Calculated properties

Mg2Cd4S4TeSe (Cm); HSE06 hybrid DFT; CBM effective mass: 0.19 m0
TiGeO4 (I4_1/a); WC (remark: doubtful); CBM effective mass: 2.91 m0
MgMnW2O8 (P-1), 2 + 2 superlattice; HISS (remark: not the ground state); CBM effective mass: 2.07 m0
InGaP2 (P-42_1m), superlattice with 2/2 periodicity; DFT (PBEsol) (remark: doubtful); CBM effective mass: 0.30 m0 [lab value: InGaP2 (alloy, F-43m): electron mass 0.092 m_e (film, optically detected cyclotron resonance)]
Mg3ZnSeSTe2 (Pm), superlattice with 2/2 periodicity; DFT-LDA; CBM effective mass: 0.17 m0
ScInNb2O8 (P2_1), superlattice with 2/2 periodicity; DFT (PBEsol); CBM effective mass: 1.26 m0
chalcopyrite-type CuPN2; r2SCAN meta-GGA; CBM effective mass: 0.41 m0
Sr3CaAg2Sb2 (P-4m2); r2SCAN meta-GGA (remark: doubtful: the gap is so narrow that the bands may be inverted); CBM effective mass: 0.16 m0
K2BiSbS2Te2 (P2_1/m), superlattice with 2/2 periodicity; r2SCAN meta-GGA; CBM effective mass: 0.21 m0
Ba3STeSe (P2/c), superlattice with 2/2 periodicity; r2SCAN meta-GGA (remark: doubtful); CBM effective mass: 0.42 m0
Na2SiO3 (Cmc2_1); DFT-LDA; CBM effective mass: 0.47 m0
Ba2Ca2SeSTe2 (P-1), superlattice with 2/2 periodicity; DFT (PBEsol) (remark: doubtful); CBM effective mass: 0.38 m0
Cs2CAs2 (C2/m); AM05 (remark: doubtful); CBM effective mass: 1.22 m0
MgYCuP2 (P3m1); MS-B86bl; CBM effective mass: 0.42 m0
BaSrC4 (C2/m), 2 + 2 superlattice; DFT (PBEsol); CBM effective mass: 0.56 m0